Calculated properties

* ordered ZnTe0.5S0.5 in P-4m2, tetragonal: r²SCAN+rVV10 magnetic moment 0.00 μB per atom
* WCl2F3 in Cm, monoclinic: r²SCAN+U+rVV10 magnetic moment 0.00 μB per atom
* Cs3Rb4Ba2Ni in C2/m, monoclinic: DFT-r2SCAN magnetic moment 0.03 μB per atom
* SrSi(BO3)2 in R-3, rhombohedral: DFT-PBE magnetic moment 0.00 μB per atom
* YbNiSn in Pnma: DFT-r2SCAN magnetic moment 0.00 μB per atom; vs experiment: saturation moment per atom 0.13 μB (canted ferromagnetic moment)
* YHfNbO6 in Pc, monoclinic: DFT-r2SCAN magnetic moment 0.00 μB per atom
* Li4Ti2V3O9 in C2/m, monoclinic: r²SCAN+U (remark: the magnetic order is undecided) magnetic moment 0.00 μB per atom
* Cr3GeO6 in R-3, rhombohedral: r²SCAN+U magnetic moment 0.00 μB per atom
* CaCu4P2 in R-3m, rhombohedral: DFT-HSE06 magnetic moment 0.00 μB per atom
* Tl2YAuTe3 in P21/m: r²SCAN+rVV10 magnetic moment 0.00 μB per atom
* GdAuGa in Pnma, orthorhombic: DFT-r2SCAN magnetic moment 0.00 μB per atom
* ordered Mg0.5Hg0.5Br in P-3m1, trigonal: r²SCAN+rVV10 magnetic moment 0.00 μB per atom
* LiFeO2 in Pnma, orthorhombic: r²SCAN+U magnetic moment 0.00 μB per atom
* EuAu5 in P6/mmm: DFT-PBE magnetic moment 1.17 μB per atom; vs experiment: saturation moment per atom 1.167 μB (single crystal, 2 K, saturation magnetisation)
* LiV2F7 in P-1, triclinic: r²SCAN+rVV10 (remark: the magnetic order is undecided) magnetic moment 0.40 μB per atom
* Rb2ReF6 in Fm-3m, cubic: DFT-r2SCAN magnetic moment 0.00 μB per atom
* TaTe4 in P4/mcc, tetragonal: r²SCAN+rVV10 magnetic moment 0.00 μB per atom
* Zr2WCo3 in R-3m, rhombohedral: DFT-r2SCAN magnetic moment 0.00 μB per atom
* CsLa2CuSe6 in C2/m, monoclinic: DFT-r2SCAN magnetic moment 0.00 μB per atom
* Ba2CoSbO6 in C2/c: DFT-PBEsol magnetic moment 0.00 μB per atom
* MgSiF6 in Fm-3m, cubic: PBE0 magnetic moment 0.00 μB per atom
* ScZrVF9 in P2/m: r²SCAN+U (remark: the magnetic order is undecided) magnetic moment 0.25 μB per atom
* MnZnGa in P4/nmm, tetragonal: DFT-r2SCAN magnetic moment 0.00 μB per atom
* KCdCl3 in Pnma, orthorhombic: DFT-PBE magnetic moment 0.00 μB per atom
* BaPb3 in P63/mmc, hexagonal: r²SCAN+rVV10 magnetic moment 0.00 μB per atom
* Pr2PdTiO6 in P21/c, monoclinic: DFT-r2SCAN (remark: 4f moments left out) magnetic moment 0.00 μB per atom
* TlS in Pnma: DFT-r2SCAN magnetic moment 0.00 μB per atom
* La2Pt3Ge5 in Ibam: DFT-r2SCAN magnetic moment 0.00 μB per atom
* FeCoAl in P-3m1, trigonal: DFT-r2SCAN magnetic moment 1.20 μB per atom
* Na5AuSb2 in R-3m, rhombohedral: r²SCAN+rVV10 magnetic moment 0.00 μB per atom
* CsInSn2Te6 in P-31m, trigonal: HSEsol magnetic moment 0.00 μB per atom
* Ti2WO7 in P21/m, monoclinic: r²SCAN+rVV10 magnetic moment 0.00 μB per atom